Benchmark for fluorite ThO2

Band gap
- experiment: 5.75 eV
- experiment: 6.0 eV (fluorite)
- experiment: 5.5 eV (approximate)
- calculated, r2SCAN+U: 4.91 eV
- calculated, DFT (r2SCAN): 4.91 eV
- calculated, r2SCAN+rVV10: 4.88 eV
- calculated, G₀W₀@r2SCAN, plus r2SCAN's shift by spin-orbit coupling, on the r2SCAN structure: 6.84 eV
- calculated, vdW-DF2: 4.34 eV
- calculated, hybrid DFT (HSE06): 6.13 eV
- calculated, r2SCAN+D4: 4.92 eV
- calculated, HSE03: 5.88 eV
- calculated, vdW-DF-cx: 4.44 eV
- calculated, DFT (LDA): 4.39 eV
- calculated, DFT-PBE: 4.44 eV
- calculated, r2SCAN+rVV10, corrected for spin-orbit coupling: 4.87 eV
- calculated, revPBE: 4.48 eV
- calculated, DFT-PBEsol: 4.43 eV

Volume
- experiment: 14.63 Å³/atom (diffraction)
- calculated, MS0: 14.48 Å³/atom
- calculated, DFT (r2SCAN): 14.65 Å³/atom
- calculated, DFT (LDA): 14.03 Å³/atom
- calculated, PBE0: 14.5 Å³/atom
- calculated, PET-MAD (a learned potential that was trained on r2SCAN), at its own relaxed structure and not DFT's: 14.66 Å³/atom
- calculated, PBEsol+SOC: 14.32 Å³/atom
- calculated, DFT-PBE: 14.76 Å³/atom
- calculated, BLYP: 15.28 Å³/atom
- calculated, PBEsol+D3(BJ)-ATM: 14.12 Å³/atom
- calculated, RPBE: 15.03 Å³/atom
- calculated, revTPSS: 14.6 Å³/atom
- calculated, hybrid DFT (HSE06): 14.49 Å³/atom
- calculated, DFT-PBEsol: 14.33 Å³/atom
- calculated, r2SCANh: 14.58 Å³/atom

Static dielectric constant
- experiment: 18.9 (298 K, at 300 kHz)
- experiment: 20.4 (295 K, infrared ellipsometry)
- calculated, r2SCAN+D3(BJ)-ATM: 20.19
- calculated, PBEsol+D3(BJ)-ATM: 19.26
- calculated, DFT-PBEsol: 19.76
- calculated, hybrid DFT (HSE06): 20.2
- calculated, DFT (r2SCAN): 20.57